crystal	symmetry	case	theory	result	measured
Mg3Bi	Pm-3m	-	PET-OMAD-S (machine-learned potential)	incompressibility 44 GPa	-
Li₄Ti₃Cr₂O₁₂	#2	-	PBE+U	largest local magnetic moment (spin contribution) 2.170 μB	-
FePtNi₆	#63	(010) biaxial strain, ε = -0.75%	PBE	magnetization M 0.88 Bohr magnetons per atom	-
NbN	#225	pressurized to 8 GPa	PBE	mean atomic volume 10.5 Å³ per atom	NbN (Fm-3m) at ambient pressure: volume = 10.52 Å³/atom (diffraction)
ZnGeCl₆	-	2D sheet	r²SCAN	CBM depth below vacuum 4.98 eV	-
C15 Laves phase BaPd₂	#227	-	PET-OMat-S (machine-learned potential)	incompressibility 70 GPa	-
SnSi3	P-4m2	+1.5% uniaxial strain along [110]	HSE06@PBE	theoretical lowest direct bandgap 0.959 eV	-
Sb₂SSeI₂	-	2D sheet, +3% in-plane biaxial strain	r2SCAN+D3(BJ)	CBM effective mass 0.45 m₀	-